First-principles data

Pb₆V₂Nb (space group C222, no. 21)
functional: r²SCAN
density: 11.01 g/cm³
mean distance to the nearest neighbour: 3.023 Å
lattice constant a: 5.679 Å
lattice constant b: 9.802 Å
lattice constant c: 7.792 Å
mean distance from the Pb site to its first shell of neighbours: 3.334 Å

Al₂Ga₆Se₅S₃ (space group P3m1, no. 156), at 4 GPa
functional: HSE06+D3
volume: 21 Å³/atom

YLaO₃ (space group P3m1, no. 156)
functional: GGA-PBEsol
static permittivity: 22
experiment: YLaO3 (Pnma): static permittivity 29 (film, La2O3 and Y2O3 combined 1:1)

Zr₂Hf₂Se₇Te (space group Pm, no. 6), +1.5% uniaxial strain along [100], other dimensions held
functional: BEEF-vdW
remark: doubtful: the gap is so narrow that the bands may be crossed or inverted
calculated band gap: 0.0 eV

FeLaO₃ (space group Pnma, no. 62)
functional: r²SCAN
remark: doubtful: it includes the strain energy of another functional's geometry
energy of formation: -2.7 eV/atom
experiment: formation enthalpy -1374 kJ/mol (298 K)

Mo₃Ta₄Nb₂ (space group P3̄m1, no. 164)
functional: MS-B86bl
remark: doubtful: it includes the strain energy of another functional's geometry
energy of formation: -0.1 eV/atom

Ni₃IrV₄ (space group R3̄m, no. 166)
functional: r²SCAN
remark: doubtful
density of states within about 0.2 eV of the Fermi level: 0.836 states/eV per atom
spin polarisation near the Fermi level: -22.36 %
largest spin moment on one atom: 1.401 μB

In7PAs4Sb2 (space group R3m)
functional: PET-MAD-S 1.6 (machine-learned potential)
elastic constant C44: 20.82 GPa
Poisson's ratio (Hill average): 0.304
Vickers hardness (empirical estimate): 3.575 GPa
longitudinal speed of sound in a polycrystal: 3.909 km/s
transverse speed of sound in a polycrystal: 2.076 km/s
elastic Debye temperature: 222.9 K

PdFe₃Mn (space group I4mm, no. 107)
functional: PET-OMat-S (machine-learned potential)
lowest optical phonon at the zone centre (negative if imaginary): 118.1 cm⁻¹

LiOH (space group R3m)
functional: SevenNet-l3i5 (machine-learned potential)
shear modulus (Hill average): 26.07 GPa
Young's modulus (Hill average): 65.68 GPa
elastic constant C11: 92.28 GPa
elastic constant C12: 36.21 GPa
elastic constant C13: 17.04 GPa
elastic constant C33: 87.21 GPa

Ga₄BP₅ (space group R3m, no. 160)
functional: HSE
lattice constant a: 3.740 Å
lattice constant c: 46.11 Å
density: 3.965 g/cm³
mean distance to the nearest neighbour: 2.240 Å
shortest distance from Ga to its first shell of neighbours: 2.320 Å
longest distance from Ga to its first shell of neighbours: 2.360 Å

ZrS (space group P4/nmm, no. 129), +1.5% biaxial strain in the (110) plane
functional: LAK
density of states within about 0.2 eV of the Fermi level: 0.674 states/eV per atom
mean Fermi velocity: 4.258 10⁵ m/s
energy relative to the unstrained cell: 5.618 meV/atom
mean in-plane stress, positive in tension: 3.217 GPa

In₂Fe₃B₂ (space group Cmmm, no. 65)
functional: GGA-PBEsol
net moment: 0.6 μB/atom

MoVSnS₆ (space group P3m1, no. 156), at 1 GPa
functional: r²SCAN+rVV10
net moment: 0.1 μB/atom

Mg₅Hg₂S₄Se₃ (space group R3m, no. 160)
functional: HSEsol
calculated smallest direct gap: 1.079 eV

Ir
functional: PET-OMat-S (machine-learned potential)
volume: 15 Å³/atom
experiment: volume 14.15 Å³/atom (diffraction)

MgAuP (space group P63/mmc)
functional: MACE-MPA-0 (machine-learned potential)
energy of formation: -0.3 eV/atom

W₂MoSe₃Te₃ (space group P3m1, no. 156), at 2 GPa
functional: r²SCAN+rVV10
change in volume: -4.331 %

MnMg₂As₂O₈ (space group P1̄, no. 2)
functional: GGA-PBEsol
energy of formation: -1.8 eV/atom

CoBa₂B₂O₆ (space group R3̄m, no. 166)
functional: GGA-PBEsol
energy of formation: -2.4 eV/atom

AlGa₂As₃ (space group Cm, no. 8)
functional: LDA
mean electron mass: 0.04 m_e

WTiS₂Se₂ (space group P3̄m1, no. 164)
functional: r²SCAN+D3(BJ)
lattice constant a: 3.308 Å
lattice constant c: 25.11 Å
density: 6.335 g/cm³
mean distance to the nearest neighbour: 2.456 Å
shortest distance from Ti to its first shell of neighbours: 2.399 Å
longest distance from Ti to its first shell of neighbours: 2.546 Å

Al₃Se₂S (space group C2/m, no. 12), Immm order
functional: HSE
calculated band gap: 0.0 eV

BeCd₄S₅ (space group R3m, no. 160)
functional: evGW0@r²SCAN
calculated band gap: 2.5 eV

Sn₄CuCoNi₂ (space group P3̄m1, no. 164)
functional: AM05
density of states within about 0.2 eV of the Fermi level: 0.615 states/eV per atom

Cr₃Ni₂O₈ (space group Cmc2₁, no. 36)
functional: PBE+U
largest spin moment on one atom: 2.250 μB

LaSb (space group P4/mmm, no. 123)
functional: PBEsol+SOC
calculated band gap: 0.0 eV
experiment: LaSb (NaCl type, Fm-3m): band gap 0 eV (a metal, no gap)

L10-ordered FePt
functional: optB88-vdW
remark: not the ground state
volume: 14 Å³/atom
experiment: volume 13.70 Å³/atom (diffraction)

ordered Hf₁.₅Ti₀.₅N (space group Amm2, no. 38), +0.5% biaxial strain in the (001) plane
functional: r²SCAN
density of states within about 0.2 eV of the Fermi level: 0.421 states/eV per atom
energy relative to the unstrained cell: 0.990 meV/atom
mean in-plane stress, positive in tension: 2.301 GPa

GeS₂ (space group I4̄2d, no. 122), +1.5% uniaxial strain along [001]
functional: HSE
volume: 25 Å³/atom
experiment: unstrained GeS2 (I-42d): volume 22.88 Å³/atom (diffraction)

InCuTe₂ (space group I4̄2d, no. 122)
functional: HSE
calculated smallest direct gap: 0.963 eV
experiment: band gap 0.95 eV

SnTe₃ (space group P4/nmm, no. 129)
functional: r²SCAN
elastic constant C33: 44.62 GPa
elastic constant C44: 3.94 GPa
Poisson's ratio (Hill average): 0.376